DFT results

compound, symmetry, case, experimental value, method, remark, result
GaPt2PdSc4, R-3m, uniaxial strain ∥ [0001]: -1.5%, -, SevenNet-0 (machine-learned potential), -, volume 18.3 Å^3/atom
Ba2SnWS6, Pmn21, -, -, r2SCAN meta-GGA, -, hole effective mass m_h* harmonically averaged over directions 0.901 m_e
Mg2SiS4, P-3m1, +1% uniaxial strain along [11-20], -, r²SCAN+D3(BJ), -, hole effective mass m_h* harmonically averaged over directions 2.091 m_e
ordered In0.5Al0.5S, Ima2, -, -, r²SCAN+rVV10, -, E_f -0.99 eV atom⁻¹
PdZrHfS6, P1, -1% (010) biaxial strain, -, WC, doubtful, hole effective mass m_h* harmonically averaged over directions 1.032 m_e
Mn2Ti3AlS8, R-3m, -, -, PBEsol+SOC, -, average DOS within approximately ±0.4 eV of the Fermi level 0.615 states/eV per atom; largest on-site spin moment 4.017 μB; max. abs. orbital moment on a single atom 0.010 μB
Se (selenium), P3121, -, "density 4.81 g/cm³ (gray (metallic), hexagonal, 293 K), a = 4.364 Å (300 K)", DFT (PBEsol), -, volumetric mass density 5.451 g/cc; average nearest-neighbor distance 2.442 Å; unit-cell parameter a 4.031 Å; unit cell dimension c 5.128 Å; mean bond length between the Se site and its 2 nearest neighbours 2.442 Å
IrMo2Ge2, P4/mbm, -, -, MACE-MPA-0 (machine-learned potential), -, modulus of rigidity (Hill average) 70.32 GPa; E_VRH 190.1 GPa; elastic stiffness c11 332.3 GPa; elastic stiffness c12 201.3 GPa; elastic stiffness c13 184.5 GPa; elastic stiffness c33 210.4 GPa
SnHgCu2S4, I-42m, P = 8 GPa, "SnHgCu2S4 (I-42m) at ambient pressure: band gap 0.9 eV (powder, diffuse reflectance)", GW (G₀W₀@HSE06), -, calculated minimum vertical band gap 0.604 eV; median energy of optical excitations 4.729 eV
MoNb2HfC4, C2/m, uniaxial strain ∥ [001]: -1.5%, -, LAK, -, average DOS within approximately ±0.2 eV of the Fermi level 0.406 states/eV per atom
HfTaMoS6, R3, -, -, r2SCAN meta-GGA, -, average DOS within approximately ±0.2 eV of the Fermi level 0.129 states/eV per atom; spin polarization ratio near the Fermi energy 38.52 %; largest on-site spin moment 2.141 μB
Pt2NiCo2, R3m, -, -, r2SCAN meta-GGA, -, magnetization M 1.14 μB per atom
C4H5N3O2, P1, P = 3 GPa, -, r2SCAN meta-GGA, -, calculated minimum vertical band gap 2.268 eV
AuYO2, P63/mmc, uniaxial strain ∥ [11-20]: +3%, -, SCAN, -, volume 16.6 Å^3/atom
Mo3NbSSe7, P3m1, +1.6% (0001) biaxial strain, -, r²SCAN+rVV10, -, lattice strain Δd/d_0 of the (0001) planes -0.655 %
NiCo4WSi9, R3m, uniaxial strain ∥ [1-100]: -2.4%, -, r2SCAN meta-GGA, -, average Poisson strain 0.740 %
AuCsSe2, P4/mbm, P = 2 GPa, -, GW (G₀W₀@r²SCAN), -, calculated minimum vertical band gap 2.514 eV
CdTa2O6, P42/mnm, -, -, vdW-DF2, doubtful: it includes the strain energy of another functional's geometry, E_f -2.76 eV atom⁻¹
CoMoNb, Cm, P = 7.5 GPa, -, r2SCAN meta-GGA, -, volume 14.2 Å^3/atom
AgLi2AsSeS3, Cm, -2.4% (100) biaxial strain, -, HSE06 hybrid DFT, -, "calculated minimum vertical band gap 2.771 eV; E_strain 6.100 meV/atom; average in-plane normal stress (+ tensile, − compressive) -1.813 GPa"
Si2CN4, Aea2, uniaxial strain ∥ [010]: +1%, -, HSE06 hybrid DFT, -, calculated minimum vertical band gap 5.833 eV; E_strain 1.564 meV/atom; longitudinal stress in uniaxial tension (+) or compression (−) 3.845 GPa
Fe5In2Si, Fmmm, on the lattice of Fe5Al2Si, -, DFT (PBEsol), -, magnetization M 0.00 μB per atom
Hf5Pt4Au, P4/mmm, -, -, DFT (PBEsol), -, compression modulus 186 GPa
PbTi2SnO6, Amm2, -0.5% uniaxial strain along [100], -, r2SCAN meta-GGA, -, hole effective mass m_h* harmonically averaged over directions 0.604 m_e; E_strain 0.101 meV/atom; longitudinal stress in uniaxial tension (+) or compression (−) -0.612 GPa